compound; space group; case; method; remark; result; experiment
intermetallic Ni2CuIn4; R-3m; keeping the Ni2AuIn4 lattice; SevenNet-0 (machine-learned potential); -; "elastic stiffness coefficient c44 23.16 GPa; polycrystalline Poisson's ratio ν (Hill average) 0.369; polycrystalline longitudinal sound velocity 3.362 km s⁻¹; polycrystalline transverse sound velocity 1.533 km s⁻¹; Debye temperature (elastic) 189.5 K"; -
Sc2O3; R-3c; -; DFT-LDA; doubtful: it includes the strain energy of another functional's geometry; heat of formation -4.0 eV atom⁻¹; Sc2O3 (Ia-3): formation enthalpy = -1910.6 kJ/mol
2H-NbSe2; -; uniaxially strained by +3% along [1-100]; optB88-vdW; -; mean atomic volume 23 Å³/atom; unstrained NbSe2 (P63/mmc): volume = 21.44 Å³/atom (diffraction)
MgCdHg2Te4 (magnesium cadmium mercury telluride); P4mm; -; HSE06 hybrid DFT; doubtful: it includes the strain energy of another functional's geometry; heat of formation -0.3 eV atom⁻¹; -
MgMnCoPt; F-43m; -; r2SCAN meta-GGA; -; heat of formation -0.4 eV atom⁻¹; -
MgCeNi2P2; P-3m1; -; HSE12s; -; calculated band gap 0.0 eV; -
Nb; Im-3m; -1.6% biaxial strain in the (110) plane; MACE-MPA-0 (machine-learned potential); -; mean atomic volume 18 Å³/atom; unstrained Nb (Im-3m): volume = 18.56 Å³/atom (diffraction)
Rb2Pb2AsP; R3m; -; evGW0@r²SCAN; -; calculated band gap 0.5 eV; -
HfTa3Nb3C7 (hafnium tantalum niobium carbide); R3m; under an applied pressure of 7.5 GPa; DFT (PBEsol); -; average DOS within approximately ±0.4 eV of the Fermi level 0.306 states/eV per atom; -
CdGa4P4Se; R3m; -; PET-MAD-S 1.6 (machine-learned potential); -; "GH 40.51 GPa; isotropic Young's modulus in the Voigt–Reuss–Hill (VRH) scheme 102.2 GPa; elastic stiffness coefficient c11 131.3 GPa; elastic stiffness coefficient c12 41.55 GPa; elastic stiffness coefficient c13 35.06 GPa; elastic stiffness coefficient c33 155.9 GPa"; -
Ca3Mn2N4 (calcium manganese nitride); C2/m; ferromagnetic order; SOGGA; -; magnetic moment 0.1 μB per atom; -
La3Au2; R-3c; -; WC; doubtful: it includes the strain energy of another functional's geometry; heat of formation -0.5 eV atom⁻¹; -
HfSn4Se10 (hafnium tin selenide); P-3m1; -0.75% isotropic strain within the (0001) plane; r²SCAN+D3(BJ); -; "hole effective mass mh* harmonically averaged over directions 0.311 m0; energy difference ΔE with respect to the unstrained lattice 1.333 meV per atom; average in-plane stress (tensile positive) -1.058 GPa"; -
intermetallic Mn2Au3; I4/mmm; +1% isotropic strain within the (001) plane; TM; -; "average DOS within approximately ±0.2 eV of the Fermi level 0.389 states/eV per atom; spin polarisation of the electronic states near the Fermi level -20.15 %; maximum site-projected spin moment 3.893 μB"; -
Sr4Si3O10; I4/mmm; -; HSE06 hybrid DFT; -; calculated Eg^dir 5.924 eV; -
intermetallic Fe5Co2Ni; R3m; -; DFT (PBEsol); -; "average DOS within approximately ±0.2 eV of the Fermi level 1.064 states/eV per atom; spin polarisation of the electronic states near the Fermi level -58.92 %; GH 91.86 GPa; isotropic Young's modulus in the Voigt–Reuss–Hill (VRH) scheme 240.9 GPa; elastic stiffness coefficient c11 372.0 GPa; elastic stiffness coefficient c12 155.1 GPa"; -